Calculated properties

According to vdW-DF-cx, γ-titanium aluminide (external pressure of 10 GPa) has a DOS within ~0.2 eV of E<sub>F</sub> of 0.857 states/eV per atom, an avg. Fermi velocity v<sub>F</sub> of 3.867 10⁵ m/s, a free-carrier plasma energy averaged over all directions of 5.178 eV, an intraband plasma frequency ω<sub>p</sub> (E ∥ ab) of 5.358 eV, a Drude plasma energy ħω_p along the c axis of 4.798 eV and a product of resistivity and electron mean free path, averaged over directions of 8.153 10⁻¹⁶ Ω m². At the GGA-PBE level, A15 V<sub>3</sub>Pt (remark: doubtful: it includes the strain energy of another functional's geometry) shows a heat of formation of -0.4 eV per atom. At the optB86b-vdW level, Au<sub>5</sub>Sn (space group R32) shows a DOS within ~0.2 eV of E<sub>F</sub> of 0.282 states/eV per atom. At the DFT-LDA level, AuBaAs (space group P-6m2) shows a DOS within ~0.2 eV of E<sub>F</sub> of 0.264 states/eV per atom and an avg. Fermi velocity v<sub>F</sub> of 2.635 10⁵ m/s. According to GLLB-SC, cubic potassium bismuthide (space group Fm-3m) has a reciprocal of the direction-averaged inverse hole effective mass of 0.583 m0. According to HSE06@PBE, β-silicon carbide has a computed lowest direct band-gap energy E<sub>dir</sub> of 5.772 eV. Experiment gives SiC (F-43m) a smallest direct gap of 6.0 eV (3C, 298 K). At the r2SCAN meta-GGA level, tungsten (W) shows a DOS within ~0.4 eV of E<sub>F</sub> of 0.418 states/eV per atom, a free-carrier plasma energy averaged over all directions of 7.495 eV and a product of resistivity and electron mean free path, averaged over directions of 8.933 10⁻¹⁶ Ω m². Experimentally, it has a plasma energy of 6.2 eV (295 K, Drude fit). Experimentally, W (Im-3m) has a product of resistivity and mean free path of 10.1 10⁻¹⁶ Ω m² (film, by Fuchs' model, Fuchs-Sondheimer fit of resistivity against thickness). At the DFT-LDA level, 3R delafossite YCuO<sub>2</sub> shows a computed E<sub>gap</sub> of 2.6 eV. In the lab, YCuO2 (phase not stated) shows an optical gap of 3.5 eV. At the GGA-PBE level, B2 ruthenium aluminide shows an atomic volume of 14 A^3/atom. As measured, it has a volume of 13.39 Å³/atom (diffraction). At the GGA-PBEsol level, smithsonite (zinc carbonate) (space group R-3c) shows a computed lowest direct band-gap energy E<sub>dir</sub> of 4.541 eV. At the DFT-LDA level, ordered Ge<sub>0.5</sub>Si<sub>0.5</sub>C (space group P-4m2) shows an atomic volume of 11 A^3/atom. According to PET-OMAD-S (machine-learned potential), TiMo2B6 (space group R-3m) has an atomic volume of 9 A^3/atom. According to GGA-PBEsol, hcp yttrium ((11-20)-plane biaxial strain: +1.5%) has an electron-phonon coupling constant λ of 0.681 and an electron mean free path (EMFP) at 300 K of 2.041 nm. Experimentally, unstrained Y (α, P63/mmc) has an electron–phonon coupling constant of 0.3. According to GGA-PBEsol, chalcopyrite-type LiPN<sub>2</sub> has a computed lowest direct band-gap energy E<sub>dir</sub> of 4.488 eV. According to r2SCAN+D3(BJ)-ATM, Hf<sub>2</sub>CO (space group R3m) has a DOS within ~0.2 eV of E<sub>F</sub> of 0.306 states/eV per atom. At the non-SCC DFTB (tight binding) level, β-cristobalite silica (space group I-42d) ((001)-plane biaxial strain: +0.75%) shows a strain energy of 0.194 meV per atom and a mean in-plane stress (negative in compression) of 0.293 GPa.